DFT results

We ran MACE-MPA-0 (machine-learned potential) on Mg3BeN2O (P4/mmm) and found that its G_VRH is 88.49 GPa, its aggregate Young's modulus Y (VRH) is 221.6 GPa, its elastic stiffness coefficient c11 is 309.6 GPa, its elastic stiffness coefficient c12 is 36.04 GPa, its elastic stiffness coefficient c13 is 72.10 GPa and its elastic stiffness coefficient c33 is 373.2 GPa.
We ran DFT (LDA) on LaIrSiP (P4/nmm) and found that its average DOS within approximately ±0.2 eV of the Fermi level is 0.357 states/eV per atom.
When Ti2Pt3 (Cmcm) (+2.4% uniaxial strain along [001], other dimensions held) is calculated with MEAM (force field), the energy difference ΔE with respect to the unstrained lattice is 9.093 meV/atom and the uniaxial stress σ (positive in tension) is 7.503 GPa.
When B8 MgTe (uniaxially strained by +1% along [1-100]) is calculated with DFT (LDA), the volume is 25.7 Å^3/atom. In experiments on unstrained MgTe (P63mc), the volume is 33.00 Å³/atom (diffraction).
We ran DFT (r2SCAN) on intermetallic Co2NiIn3 (I4/mmm) (ordered I4/mmm structure with 67% unlike-atom pairs) and found that its computed band gap E_g is 0.00 eV.
When Sr2Mn3Bi2O2 (strontium manganese bismuth oxide) (I4/mmm) (AFM stacking of FM (100) layers) is calculated with SOGGA11, the average DOS within approximately ±0.4 eV of the Fermi level is 0.481 states/eV per atom and the highest spin magnetic moment among all atomic sites is 4.027 μB.
We ran hybrid DFT (HSE06) on Mg3Zn4Te7 (Cm) and found that its Debye temperature Θ_D from the average sound velocity is 210.3 K.
We ran DFT-PBEsol on ordered Sn0.5Si6.5Pb (P-42m) and found that its compression modulus is 76 GPa.
When Sr3Sb2P (P-62m) is calculated with PET-MAD-S 1.6 (machine-learned potential), the volume is 34.2 Å^3/atom.
When HgSnAs2 (mercury tin arsenide) (Fdd2) is calculated with DFT-PBEsol, the volume is 28.2 Å^3/atom.
When In2Hf2O7 (indium hafnium oxide) (C2/m) is calculated with DFT (r2SCAN), the average distance from the In site to its 6 nearest neighbors is 2.214 angstrom.
When CdMnSSe (Pmm2) (AFM stacking of FM (110) layers) is calculated with SCAN+rVV10, the net magnetization is 0.00 μB per atom.